Antimony on the phosphorus site (site 3 of 4) in Au3P7Sn in P21/m (1 of 28 replaced) was studied in DFT (r2SCAN), where its unit-cell edge length a equals 6.354 Å, its b lattice parameter equals 11.14 Å, its unit-cell edge length c equals 6.490 Å, its average distance from the dopant site to its 4 nearest neighbors equals 2.601 Å and its ΔV_atom/V_atom equals 1.717 %.
Ge substituting for Sb (site 4 of 6) in In2GaAl3Sb6 in Pm (1 in 24) was studied in DFT (r2SCAN), where its unit-cell edge length a equals 7.691 Å, its b lattice parameter equals 4.428 Å, its unit-cell edge length c equals 10.87 Å, its average distance from the dopant site to its 4 nearest neighbors equals 2.511 Å and its ΔV_atom/V_atom equals -0.908 %.
Bromine on the iodine site in HISr in P4/nmm (x_Br = 12.5%) was studied in HSE06+D3, where its unit-cell edge length a equals 4.245 Å, its unit-cell edge length c equals 8.796 Å, its average distance from the dopant site to its 8 nearest neighbors equals 3.267 Å and its ΔV_atom/V_atom equals -1.864 %.
Within DFT (r2SCAN), lead on the aluminum site in Al2NiSr in R-3m (1 of 16 replaced) is found to have a unit-cell edge length a of 4.205 Å, a unit-cell edge length c of 17.42 Å, an average distance from the dopant site to its 6 nearest neighbors of 2.807 Å and a ΔV_atom/V_atom of 1.356 %.
CoPb3Zr5 in P63/mcm was studied in DFT (r2SCAN), where its unit-cell edge length a equals 8.787 Å and its unit-cell edge length c equals 5.861 Å.
FeGaInO4 in Imma was studied in DFT (r2SCAN), where its unit-cell edge length a equals 5.991 Å, its b lattice parameter equals 6.253 Å and its unit-cell edge length c equals 8.611 Å.
CaCoP2Ru in F222 was studied in DFT-PBEsol, where its unit-cell edge length a equals 5.466 Å, its b lattice parameter equals 5.469 Å, its unit-cell edge length c equals 9.779 Å, its calculated density equals 5.954 g cm⁻³, its ⟨d_NN⟩ equals 2.422 Å and its average distance from Co to its 4 nearest neighbors equals 2.276 Å.
Ba2S2Se2Ta in I4/mmm was studied in DFT (r2SCAN), where its unit-cell edge length a equals 4.818 Å, its unit-cell edge length c equals 16.46 Å, its calculated density equals 5.891 g cm⁻³, its ⟨d_NN⟩ equals 2.727 Å and its smallest interatomic separation equals 2.409 Å.
Lithium on the silicon site in orthorhombic Se2Si in Ibam (1 of 12 replaced) was studied in r2SCAN+D3(BJ), where its unit-cell edge length a equals 5.538 Å, its b lattice parameter equals 10.19 Å, its unit-cell edge length c equals 5.855 Å, its average distance from the dopant site to its 4 nearest neighbors equals 2.523 Å and its ΔV_atom/V_atom equals -1.761 %.
A (100) film of VRh8 (about 8 Å thick ({110} on the underlying cubic axes)) was studied in DFT-PBEsol, where its unit-cell edge length a equals 3.764 Å, its b lattice parameter equals 8.003 Å, its ⟨d_NN⟩ equals 2.561 Å and its geometric thickness (center to center of the outermost atoms) equals 6.522 Å.
Phosphorus on the nitrogen site (site 1 of 6) in N6Ta3Y in P21/m (x_P = 8.33%) was studied in DFT (r2SCAN), where its unit-cell edge length a equals 8.934 Å, its b lattice parameter equals 3.186 Å, its unit-cell edge length c equals 8.879 Å, its average distance from the dopant site to its 5 nearest neighbors equals 2.667 Å and its ΔV_atom/V_atom equals 5.425 %.
A (110) film of Ni2W (~11 Å slab cut parallel to the {111} planes of the cubic parent structure) was studied in DFT-PBEsol, where its unit-cell edge length a equals 4.452 Å, its b lattice parameter equals 7.632 Å, its ⟨d_NN⟩ equals 2.516 Å and its geometric thickness (center to center of the outermost atoms) equals 8.380 Å.
Within DFT (r2SCAN), IrMgP in Pnma is found to have a unit-cell edge length a of 6.391 Å, a b lattice parameter of 3.879 Å and a unit-cell edge length c of 7.166 Å.
Within DFT-PBEsol, Ga8Mg2Pd in Cmmm is found to have a unit-cell edge length a of 5.911 Å, a b lattice parameter of 5.941 Å and a unit-cell edge length c of 11.01 Å.
MgTeMoO6 in P21212 was studied in r2SCAN+rVV10, where its unit-cell edge length a equals 5.018 Å, its b lattice parameter equals 5.248 Å, its unit-cell edge length c equals 8.791 Å, its calculated density equals 4.933 g cm⁻³, its ⟨d_NN⟩ equals 1.844 Å and its average distance from Mg to its 6 nearest neighbors equals 2.116 Å. As measured, MgTeMoO6 (P21212) has a = 5.038, b = 5.269, c = 8.899 Å (on the paper's own axes).
Lutetium on the yttrium site (14-fold site) in Ir3Y5 in P63/mcm (1 of 20 replaced) was studied in DFT (r2SCAN), where its unit-cell edge length a equals 8.301 Å, its unit-cell edge length c equals 6.242 Å, its average distance from the dopant site to its 14 nearest neighbors equals 3.199 Å and its ΔV_atom/V_atom equals -0.406 %.